Simulation summary

Within r²SCAN, Ti2CO in R-3m is found to have a V/N of 10 Å3/atom. Within HSE, CuGaGeTe<sub>4</sub> in I-4, No. 82 is found to have a computed E<sub>gap</sub> of 0.8 eV. Within r2SCAN, of the electrons alone, at long wavelengths, Te<sub>6</sub>O<sub>11</sub>Cl<sub>2</sub> in P2<sub>1</sub>, No. 4 is found to have a refractive index (RI) of 2.106 and an optical birefringence of 0.184. Li2ZnZrO4 in Imm2 was studied in r²SCAN, where its E<sub>form</sub> equals -2.6 eV/atom. Within r2SCAN+rVV10, GaAl<sub>2</sub>AsS<sub>3</sub> in Cm, No. 8 is found to have a V/N of 22 Å3/atom. FeSi-type RuGe was studied in r²SCAN, where its magnetization M equals 0.0 μ_B/atom. Within HSE06+D3, CdSb2Po2I4 in P3m1 is found to have a V/N of 35 Å3/atom. Within r²SCAN, Li<sub>15</sub>Mg<sub>6</sub>Cu<sub>15</sub>Sb<sub>4</sub> in P-3m1, No. 164 is found to have a plasma energy (minimum over polarisation directions) of 0.27 eV and a plasma frequency anisotropy ω<sub>p</sub>,mid/ω<sub>p</sub>,max along the principal axes of 1. Within r2SCAN+rVV10, K2PtI6 in Fm-3m is found to have a density of 5.01 g cm⁻³, an energy above the convex hull of competing phases of 19 meV atom⁻¹ and an atomisation energy per atom of 2.69 eV/atom. As measured, K2PtI6 (Fm-3m) has a density of 4.963 g/cm³ (298 K). Within r2SCAN+rVV10, Sr<sub>3</sub>B<sub>2</sub>Se<sub>6</sub> in Pnnm, No. 58 is found to have a density of 3.94 g cm⁻³ and an atomisation energy per atom of 4.46 eV/atom. Sc<sub>4</sub>H<sub>7</sub> in P-43m, No. 215 was studied in r²SCAN, where its V/N equals 10 Å3/atom. MgHg<sub>3</sub> in Imm2, No. 44 was studied in r2SCAN with spin-orbit coupling, where its average band spin splitting at the Fermi energy calculated with r2SCAN equals 45 meV. GeSiO<sub>4</sub> in R-3, No. 148 was studied in r²SCAN, where its density equals 1.90 g cm⁻³, its energy above the convex hull of competing phases equals 82 meV atom⁻¹ and its atomisation energy per atom equals 5.66 eV/atom. TlCa2BiTe4 in Cmmm was studied in r2SCAN+rVV10, where its density equals 6.25 g cm⁻³ and its atomisation energy per atom equals 3.54 eV/atom. HgF in I4/mmm, No. 139 was studied in rev-vdW-DF2, where its V/N equals 19 Å3/atom. Experimentally, it has a volume of 18.25 Å³/atom (diffraction). Within HSE, arsenopyrite-type RuSbTe in P2<sub>1</sub>/c, No. 14 is found to have a computed minimum direct band gap of 1.27 eV. Experiment gives it a band gap of 0.5 eV (thermal gap, from data above 500 K, resistivity vs temperature). HgSi2O4 in F-43m was studied in r²SCAN, where its computed E<sub>gap</sub> equals 4.2 eV. Within HSE, Mg<sub>2</sub>ZnP<sub>2</sub> in P3m1, No. 156 is found to have a computed minimum direct band gap of 2.22 eV. LuSi in Cmcm, No. 63 was studied in r²SCAN, where its bandwidth of hyperbolic dispersion equals 0.52 eV, its chroma C* equals 4, its L* value equals 71, its CIELAB a* equals -1, its b* value equals -4 and its plasma energy (minimum over polarisation directions) equals 2.46 eV. SnSiO4 in P2/c was studied in r²SCAN, where its V/N equals 10 Å3/atom. Ca<sub>2</sub>Mg<sub>4</sub>Zn<sub>5</sub> in Ibam, No. 72 was studied in GGA-PBEsol, where its E<sub>form</sub> equals -0.1 eV/atom. Within r2SCAN+rVV10, RbAg3TeSe in C2/m is found to have a V/N of 26 Å3/atom. Within HSE, rhombohedral Al<sub>4</sub>C<sub>3</sub> in R-3m, No. 166 is found to have a computed E<sub>gap</sub> of 2.2 eV. Measurements on it find a band gap of 3.0 eV (approximate value). ScCl3 in R-3 was studied in HSE, where its computed minimum direct band gap equals 5.40 eV. Within r2SCAN+rVV10, Bi<sub>3</sub>O<sub>4</sub>Cl in P4/mmm, No. 123 is found to have a V/N of 17 Å3/atom. When Bi3O4Cl (C2/c) is measured, the volume is 18.66 Å³/atom (293 K, diffraction). tetragonal Cs<sub>2</sub>AgBiBr<sub>6</sub> was studied in r2SCAN+rVV10, where its conduction-band density of states effective mass equals 0.82 m₀, its lightest principal electron mass equals 0.32 m₀, its electron effective mass in the heaviest direction equals 0.33 m₀, its energy separation to the next conduction band at the CBM equals 2.12 eV, its DOS effective mass m<sub>d</sub>* for holes equals 0.91 m₀ and its m<sub>h</sub>* along the lightest direction equals 0.34 m₀. RaSrHf<sub>2</sub>O<sub>6</sub> in Cmmm, No. 65 was studied in GW (G0W0@r2SCAN), where its computed E<sub>gap</sub> equals 6.0 eV. Within r²SCAN, Na2Sr2Ti4VSi2O16(PO4) in C2 is found to have a computed minimum direct band gap of 3.24 eV. Within r²SCAN, Mo<sub>2</sub>AlSi<sub>2</sub> in I4/mmm, No. 139 is found to have an E<sub>form</sub> of -0.2 eV/atom. Within r²SCAN, ZrCoGeH in P4/nmm, No. 129 is found to have an E<sub>form</sub> of -0.6 eV/atom. double perovskite NaLa<sub>2</sub>TaO<sub>6</sub> was studied in r²SCAN, where its magnetization M equals 0.0 μ_B/atom. Within r²SCAN, La<sub>2</sub>LuTl in P4/mmm, No. 123 is found to have a V/N of 30 Å3/atom.